1. Mg2Y2Pt3 (R-3m): OFR2 density of states N(E) averaged over approximately EF ± 0.2 eV 0.495 states/eV per atom
2. Ti2TaAl (P4/mmm): PBEsol density of states N(E) averaged over approximately EF ± 0.2 eV 1.037 states/eV per atom, mean Fermi speed 3.355 10⁵ m/s, shear modulus (VRH average) 55.02 GPa, isotropic Young's modulus in the Voigt–Reuss–Hill (VRH) scheme 145.2 GPa, c11 171.9 GPa, c12 135.4 GPa
3. Mn-Sn compound Mn₃Sn (P6₃/mmc, hexagonal), P = 2 GPa: LDA density of states N(E) averaged over approximately EF ± 0.2 eV 1.498 states/eV per atom, spin polarisation in the vicinity of the Fermi level 59.63 %, maximum local spin moment 1.383 μB; vs experimental value: Mn3Sn (P63/mmc) at ambient pressure: ordered moment = 3 μB (for Mn, by neutron diffraction)
4. Mn4HgGaC2 (P-6m2): SCAN density of states N(E) averaged over approximately EF ± 0.2 eV 0.347 states/eV per atom, spin polarisation in the vicinity of the Fermi level -28.52 %, maximum local spin moment 2.860 μB
5. W2MoTe6 (C2/m): r²SCAN+rVV10 density of states N(E) averaged over approximately EF ± 0.2 eV 0.395 states/eV per atom
6. Au-Cu-In-Bi compound Au₃CuInBi (P3m1, trigonal): LDA density of states N(E) averaged over approximately EF ± 0.2 eV 0.377 states/eV per atom
7. Co2Cu3 (R-3m): rVV10 density of states N(E) averaged over approximately EF ± 0.2 eV 0.556 states/eV per atom, spin polarisation in the vicinity of the Fermi level -41.32 %, maximum local spin moment 1.659 μB
8. V-W-In compound VWIn (P3m1, trigonal), same cell size and shape as VWAl: LDA density of states N(E) averaged over approximately EF ± 0.2 eV 0.288 states/eV per atom, mean Fermi speed 4.888 10⁵ m/s
9. TaTi5C4 (P3m1): HSE12s density of states N(E) averaged over approximately EF ± 0.2 eV 0.226 states/eV per atom, spin polarisation in the vicinity of the Fermi level 3.41 %, maximum local spin moment 0.374 μB
10. Zr-Nb-Ga compound ZrNbGa (I4/mmm, tetragonal), uniaxial ε_[110] = +3%, ε⊥ = 0: mBEEF density of states N(E) averaged over approximately EF ± 0.2 eV 0.867 states/eV per atom
11. CoPdGe₂Si₂ (R3̄m, rhombohedral): PBEsol density of states N(E) averaged over approximately EF ± 0.2 eV 0.253 states/eV per atom
12. hafnium gold silicide HfAuSi₂ (P4/nmm, tetragonal): PBEsol density of states N(E) averaged over approximately EF ± 0.2 eV 0.377 states/eV per atom